At the GGA-PBEsol level, Ba2ScNbO6 [Pmm2] (+1.2% biaxial strain in the (010) plane) (remark: doubtful) shows a shortest distance from O to its first shell of neighbours of 1.868 Å.
At the PBE+D3 level, orthorhombic GeSiO4 [Cmmm] (+3% (001) biaxial strain, out-of-plane dimension fixed) shows an energy relative to the unstrained cell of 21.34 meV/atom and a mean in-plane stress, positive in tension of 11.68 GPa.
At the PBE+D4 level, trigonal KCdLuH6 [P3m1] (remark: doubtful: it includes the strain energy of another functional's geometry) shows a formation energy of -0.1 eV/atom.
According to PET-OMat-S+D3(BJ) (machine-learned potential), CuPt-ordered InGaP2 [R3m] (-1.2% biaxial strain in the (10-10) plane) has an energy relative to the unstrained cell of 2.791 meV/atom and a mean in-plane stress, positive in tension of -1.662 GPa.
At the HSE level, hexagonal InBiS2 [P-6m2] shows a computed band gap of 0.0 eV.
According to SCAN, Mo4SeTe7 [Pm] (-2.4% biaxial strain in the (001) plane, other dimensions held) (remark: doubtful) has a hole mass (harmonic mean over directions) of 0.740 m_e.
At the GGA-PBEsol level, hexagonal SiGe [P-6m2] (+1% uniaxial strain parallel to [11-20]) shows a lowest optical phonon at the zone centre (negative if imaginary) of 65.16 cm⁻¹.
According to GGA-PBE, monoclinic Ga3LuO6 [Cm] has a volume of 13 Å³/atom.
At the rev-vdW-DF2 level, Pb3SO6 [Cmcm] shows a computed smallest direct gap of 2.674 eV.
According to GGA-PBEsol, orthorhombic HfTi2Si3 [Cmmm] has a formation energy of -0.6 eV/atom.
At the SevenNet-l3i5 (machine-learned potential) level, monoclinic CoNi3Ge2Si2 [Pm] (remark: without LO-TO splitting) shows a highest zone-center phonon frequency of 364 cm-1.
At the PET-MAD-S 1.6 (machine-learned potential) level, tetragonal Ru2Ni [P4/nmm] (+2% equibiaxial strain in (100)) shows a volume of 13 Å³/atom.
According to PET-OMat-S (machine-learned potential), tetragonal LaMn4Zn8 [I4/mmm] has a lowest optical phonon at the zone centre (negative if imaginary) of 91.50 cm⁻¹.
At the GGA-PBE level, MnPd [Pm-3m] shows a density of states within about 0.4 eV of the Fermi level of 0.588 states/eV per atom and a largest spin moment on one atom of 3.597 μB. In experiments on MnPd (P4/mmm), the ordered moment is 4.4 μB (for Mn, neutron diffraction).
According to HSE06@PBE, tetragonal Ba2BiNbO6 [I4/m] has a computed band gap of 3.5 eV. In the lab, Ba2BiNbO6 (double perovskite, R-3) shows a band gap of 2.8 eV (film, 300 K, UV-vis-NIR absorption).
At the GGA-PBEsol level, tetragonal BaSrTi2O6 (BST50) [P4/mmm] (remark: doubtful) shows a hole mass (harmonic mean over directions) of 1.112 m_e.
At the GGA-PBEsol level, ZrVN2 [P-6m2] (at 7.5 GPa) shows a volume of 10 Å³/atom.
According to GLLB-SC, β-tridymite silicon dioxide [P63/mmc] (-1.6% equibiaxial strain in (10-10)) has a mean electron effective mass of 0.63 m_e. Measurements on SiO2 (amorphous) find an electron mass of 0.5 m_e (film, tunnelling effective mass, thermally grown thin oxide, Fowler-Nordheim tunnelling).
According to vdW-DF-C09, trigonal MoReS2Se2 [P3m1] has a volume of 18 Å³/atom.
At the PET-OMat-S (machine-learned potential) level, Li2PdAu [Fm-3m] shows a volume of 14 Å³/atom.
According to rVV10, trigonal Ge2Al2S5 [P-3m1] has a volume of 20 Å³/atom.
According to PBE+SOC, tetragonal K2PbSnCl6 [P4/mmm] has a mean electron effective mass of 0.15 m_e.
At the r²SCAN level, rock-salt cesium bromide shows a computed band gap of 4.9 eV. When CsBr (Pm-3m) is measured, the band gap is 7.5 eV (mean value).
At the DFT-LDA level, TaNbSe5 [P2/m] (remark: doubtful: it includes the strain energy of another functional's geometry) shows a formation energy of -0.3 eV/atom.